high quartz (SiO2), +1.2% (0001) biaxial strain by PBEsol => cell volume per atom 13.9 Å³/atom; vs experiment: unstrained SiO2 (P6222): volume 13.23 Å³/atom (diffraction)
Mg4CBr4 [I4/mmm], under 6 GPa pressure by PBE+D3 => cell volume per atom 18.2 Å³/atom
ScInN2 [R-3m], +0.75% uniaxial strain along [0001] by PBE => cell volume per atom 12.3 Å³/atom
Zn3AuNi3Pt [P-4m2] by PET-OMat-S (machine-learned potential) => cell volume per atom 13.4 Å³/atom
SnSi4Ge5 [I-4m2] by GFN1-xTB (tight binding) => cell volume per atom 24.0 Å³/atom
AlLaO3 [I4/mcm] by MACE-MPA-0 (machine-learned potential) => cell volume per atom 11.2 Å³/atom; vs experiment: AlLaO3 (Pm-3m): volume 11.08 Å³/atom (diffraction)
CuPt-type GaInAs2, +0.5% (0001) biaxial strain by PET-OMAD-S (machine-learned potential) => cell volume per atom 25.7 Å³/atom
CuIr [Cmmm] by vdW-DF-C09 => cell volume per atom 13.3 Å³/atom
Mg5S2Se2Te [I-4m2] by PET-OMat-S (machine-learned potential) => cell volume per atom 26.7 Å³/atom
AuBr [P42/ncm] by rev-vdW-DF2 => cell volume per atom 27.7 Å³/atom; vs experiment: volume 28.02 Å³/atom (diffraction)
TiZrHf2S8 [P2/m], uniaxial strain ε = +3% along [010] by PBE+D3(BJ) => cell volume per atom 21.3 Å³/atom
CoTiCl6 [R3] by optB88-vdW => cell volume per atom 21.4 Å³/atom